DFT results

Formula	Space group	Case	Method	Result	experiment
Sc2InAlN4	P4mm	+0.75% biaxial strain in the (001) plane	HSE06	theoretical minimum vertical band gap 1.487 eV; strain energy per atom 1.255 meV per atom; average of the two in-plane principal stresses (tension taken as positive) 2.676 GPa	-
chalcopyrite CuGaS2	I-42d	+1.5% biaxial strain in the (001) plane	PBEsol	theoretical minimum vertical band gap 0.734 eV	unstrained CuGaS2 (I-42d): band gap = 2.35 eV (powder, 295 K, diffuse reflectance)
GeHInSr	P3m1	at the lattice parameters of SrInSnH	GW (G0W0@HSE06)	theoretical minimum vertical band gap 0.586 eV	-
Ir3Li3Si2SnTi3	Imm2	biaxially strained by +0.75% in the (100) plane	r2SCAN	theoretical minimum vertical band gap 1.282 eV	-
zinc cadmium oxide (Zn2CdO3)	Immm	-	HSE06	theoretical minimum vertical band gap 2.485 eV	-
potassium strontium tin sulfide (K2SrSnS4)	I-42m	biaxially strained by -3% in the (001) plane	HSE06	theoretical minimum vertical band gap 3.505 eV	-
Cs4TlBr5	I4	+1% biaxial strain in the (001) plane, other dimensions held	HSE06	theoretical minimum vertical band gap 4.891 eV	-
Be3Cd2S3Se2	Imm2	-	PBEsol	theoretical minimum vertical band gap 1.734 eV	-
Au2ZnSiTe4	I-42m	-	HSE06	theoretical minimum vertical band gap 0.288 eV	-
S5SeW3	P3m1	-	optPBE-vdW	theoretical minimum vertical band gap 1.223 eV	-
LaC3O6H3	R3m	-	DD-RSH-CAM	theoretical minimum vertical band gap 8.734 eV	-
CaGeO5Zr	C2/c	biaxially strained by -1.6% in the (001) plane	optB86b-vdW	theoretical minimum vertical band gap 4.046 eV	-
Mg2BeS3	Cc	-	v2-sregTM	theoretical minimum vertical band gap 3.708 eV	-
alpha-PbO2-type O2Sn	Pbcn	biaxially strained by +2.4% in the (001) plane	r2SCAN	theoretical minimum vertical band gap 1.768 eV	O2Sn (Pbcn): band gap = 3.74 eV (film, optical transmission)
Al7As3P2Sb2	R3m	biaxially strained by +1.5% in the (10-10) plane	HSE06	theoretical minimum vertical band gap 1.087 eV; strain energy per atom 4.899 meV per atom; average of the two in-plane principal stresses (tension taken as positive) 2.154 GPa	-
ordered AlP0.8As0.2	I-4m2	-	TASK	theoretical minimum vertical band gap 2.545 eV	-
delafossite AgInO2	-	biaxially strained by +0.8% in the (11-20) plane	M08-SO	theoretical minimum vertical band gap 5.308 eV	unstrained AgInO2 (3-layer polytype, R-3m): smallest direct gap = 3.0 eV (powder, diffuse reflectance)
Al7P5Sb2	R3m	-	r2SCAN+SOC	theoretical minimum vertical band gap 0.930 eV	-
strontium tantalum oxide (Sr4Ta2O9)	P63/m	at the lattice parameters of Ca4Ta2O9	r2SCANh+SOC	theoretical minimum vertical band gap 5.918 eV	-
BrCClP2Sr2	Cm	-	DD-r2SCANH	theoretical minimum vertical band gap 3.015 eV	-
BeBrCl2Cs	Cc	-	HSE06	theoretical minimum vertical band gap 6.450 eV	-
barium cadmium oxide (BaCdO2)	R-3m	-	B3PW91	theoretical minimum vertical band gap 3.888 eV	-
Sc3InN4	P4/mmm	+1% uniaxial strain along [001]	HSEsol	theoretical minimum vertical band gap 1.306 eV	-
Al2S2ClBr	Cm	+2.4% biaxial strain in the (010) plane, other dimensions held	HSE06+D3	theoretical minimum vertical band gap 4.450 eV; strain energy per atom 1.279 meV per atom; average of the two in-plane principal stresses (tension taken as positive) 0.331 GPa	-
STeW	R3m	-	rVV10	theoretical minimum vertical band gap 1.456 eV	-
As2H3Li3	Pm	-	DD-r2SCANH	theoretical minimum vertical band gap 3.277 eV	-
cadmium lead sulfide (CdPbS2)	R3m	-	DD-r2SCANH	theoretical minimum vertical band gap 2.448 eV	-
Mg4ZnSe5	R3m	-1.5% uniaxial strain along [1-100]	AM05	theoretical minimum vertical band gap 2.071 eV	-
wurtzite SZn	-	ε = +2.25% along [1-100], all other strain components zero	HSE06	theoretical minimum vertical band gap 3.173 eV	unstrained SZn (2H, P63mc): band gap = 3.91 eV (2 K, gap at Gamma)
Cd2SSe	I41/amd	+1.5% biaxial strain in the (001) plane, other dimensions held	HISS	theoretical minimum vertical band gap 1.804 eV; strain energy per atom 5.149 meV per atom; average of the two in-plane principal stresses (tension taken as positive) 2.460 GPa	-
AlB2N2P	I-4m2	under uniaxial strain of +1.5% in the [110] direction	LDA	theoretical minimum vertical band gap 1.291 eV	-
MgSSe2Zn2	P3m1	at the lattice parameters of MgCd2SSe2	HSE06	theoretical minimum vertical band gap 2.163 eV	-